sodium ferrite (NaFeO₂) (space group No. 155)
functional: DFT-r2SCAN
maximum local magnetic moment: 3.57 μ_B
magnetization: 0.00 T
E(lowest non-FM order) − E(FM): -340 meV per magnetic atom
measured: NaFeO2 (R-3m): saturation moment per atom 1.25 μB (in a saturating field, pulsed-field magnetization to 25 T); NaFeO2 (β, Pna21): ordered moment 4.2 μB (for Fe, 290 K)

(211) Nb₆WBi surface (space group No. 200)
functional: DFT-r2SCAN
work function: 3.86 eV

gallium monoxide (GaO) (space group No. 61)
functional: r²SCAN+rVV10
magnetization M: 0.00 Bohr magnetons per atom

NaBiCu₂F₈ (space group No. 97)
functional: r²SCAN+U
modulus of rigidity: 26 GPa
tensile modulus: 70 GPa

ZnBe₃MoN₄ (space group No. 160)
functional: DFT-HSE06
computed electronic band gap: 1.78 eV

Sr₃Au₂O₄ (space group No. 59)
functional: DFT-r2SCAN
magnetization M: 0.00 Bohr magnetons per atom

Ba₂ThZr₄N₈ (space group No. 107)
functional: DFT-HSE06
computed electronic band gap: 0.41 eV

DyZr3N2 (space group P2/m)
functional: DFT-r2SCAN
mass per unit volume: 7.57 g/cm^3
energy relative to the most stable decomposition products: 53 meV/atom
density of states at the Fermi level: 0.40 per eV per atom